First-principles data

antiperovskite lithium oxide chloride, +1.5% (111) biaxial strain by PBE → cell volume per atom 12.3 A^3/atom
trigonal In₄YSc₃N₈ (P3m1, No. 156) by r²SCAN → cell volume per atom 15.4 A^3/atom
trigonal Mo₃Re₇ (P3m1, No. 156), P = 7.5 GPa by SevenNet-l3i5 (machine-learned potential) → cell volume per atom 15.1 A^3/atom
rhombohedral Be₂CoO₃F (R3̄c, No. 167) by PBE+U → cell volume per atom 12.4 A^3/atom
hexagonal Ta₂NbN₃ (P6̄2m, No. 189) by PET-OMat-S (machine-learned potential) → cell volume per atom 11.6 A^3/atom
Fe2Co2BC (Pm) by PBEsol → cell volume per atom 9.2 A^3/atom
cubic Na₃CuI₄ (P4̄3m, No. 215) by r²SCAN → cell volume per atom 39.4 A^3/atom
InGaAlN3 (P3m1) by PET-MAD-S 1.6+D3(BJ) (machine-learned potential) → cell volume per atom 12.3 A^3/atom
Cr2VC2 (Cmcm) by PBE → cell volume per atom 9.2 A^3/atom; vs expt.: volume = 9.27 Å³/atom (diffraction)
ZnCd5Te6 (P31m) by PET-OMAD-S (machine-learned potential) → cell volume per atom 33.1 A^3/atom
orthorhombic ferrous disulfide by PBE → cell volume per atom 13.7 A^3/atom; vs expt.: volume = 13.61 Å³/atom (diffraction)
tetragonal dihafnium nitride (P4₂/mnm, No. 136), +2% strain applied along the [001] axis by PBE → cell volume per atom 15.7 A^3/atom
trigonal HfNb₂N₃ (P3̄m1, No. 164), P = 7.5 GPa by r²SCAN → cell volume per atom 10.7 A^3/atom
orthorhombic lead(II) zirconate (Amm2, No. 38), +1.5% (100) biaxial strain by PBE → cell volume per atom 15.3 A^3/atom; vs expt.: unstrained PbZrO3 (Amm2): volume = 14.36 Å³/atom (diffraction)
monoclinic Mg₃Zn₅S₈ (Pm, No. 6), -2% (100) biaxial strain by LDA → cell volume per atom 19.4 A^3/atom
hexagonal hafnium(IV) silicate (P6̄m2, No. 187) by r²SCAN → cell volume per atom 22.9 A^3/atom; vs expt.: HfSiO4 (I41/amd): volume = 10.73 Å³/atom (diffraction)